Calculated properties

| compound | space group | functional | volume [Å³ per atom] | observed |
|---|---|---|---|---|
| La4Au2CuAgAl12 | I4mm, tetragonal | vdW-DF-cx | 21 | - |
| rock salt indium nitride | Fm-3m, cubic | DFT-PBEsol | 12 | InN (P63mc): volume = 15.39 Å³/atom (diffraction) |
| LaOBiTe2 | P4/nmm, tetragonal | DFT-r2SCAN | 30 | - |
| BaNiS2 | P4/nmm, tetragonal | DFT-PBE | 22 | volume = 21.82 Å³/atom (diffraction) |
| Ta2ZnS4 | P-3m1, trigonal | DFT (LDA) | 16 | - |
| Pt2GeSi | Pmn21, orthorhombic | DFT (LDA) | 15 | - |
| MnP-type nickel germanide | - | PET-OMat-S (machine-learned potential) | 14 | volume = 13.40 Å³/atom (diffraction) |
| ε-FeSi | P213 | DFT-r2SCAN | 11 | - |
| Si3Ge2C3 | Cmm2 | GFN1-xTB (tight binding) | 14 | - |
| PbSbAsO6 | P312 | MACE-MPA-0 (machine-learned potential) | 14 | - |
| La2AlGaO6 | R-3 | SevenNet-l3i5 (machine-learned potential) | 12 | - |
| Al5PSbAs3 | Cm, monoclinic | PET-OMat-S (machine-learned potential) | 24 | - |
| Au4Al7Ga | P-43m, cubic | DFT-PBE | 19 | - |
| RuFe2Ni | P4/mmm | PET-OMat-S (machine-learned potential) | 12 | - |
| Sr2ZrTiO6 | I4/m, tetragonal | DFT (LDA) | 12 | - |
| Li2PtGa | F-43m, cubic | DFT-PBEsol | 14 | volume = 13.97 Å³/atom (diffraction) |
| Ga | Cmce | DFT-PBE | 21 | volume = 19.47 Å³/atom (diffraction) |
| Mg3SeTe2 | C2/m, monoclinic | PET-OMat-S (machine-learned potential) | 25 | - |
| Al2NP | P3m1, trigonal | DFT-PBEsol | 15 | - |
| Mg2CdZn3O6 | Cm, monoclinic | DFT-PBE | 13 | - |
| Si2GeC | P-4m2, tetragonal | PW91 | 15 | - |
| TiNbVTaO8 | Pm, monoclinic | DFT-r2SCAN | 11 | - |
| TiV2H4 | I41/a, tetragonal | PET-MAD-S 1.6 (machine-learned potential) | 7 | - |
| ZrN | I4/mmm | PET-OMAD-S (machine-learned potential) | 12 | ZrN (Fm-3m): volume = 11.99 Å³/atom (diffraction) |
| MgAl4 | C2/m, monoclinic | PET-OMAD-S (machine-learned potential) | 17 | - |
| Ti3VO8 | Cm, monoclinic | DFT-r2SCAN | 12 | - |
| Tl4C2TeSe | R3m, rhombohedral | PET-MAD-S 1.6 (machine-learned potential) | 26 | - |
| TiCrN2 | P4/mmm, tetragonal | PET-OMat-S (machine-learned potential) | 9 | - |
| MnP-type palladium monogermanide | - | DFT-PBEsol | 16 | volume = 15.75 Å³/atom (diffraction) |
| In2PSb | Cm, monoclinic | PET-MAD-S 1.6 (machine-learned potential) | 30 | - |
| Cu3Zn | P-6m2 | PET-OMAD-S (machine-learned potential) | 12 | - |
| zinc-blende BP | F-43m | PET-OMat-S (machine-learned potential) | 12 | volume = 11.68 Å³/atom (diffraction) |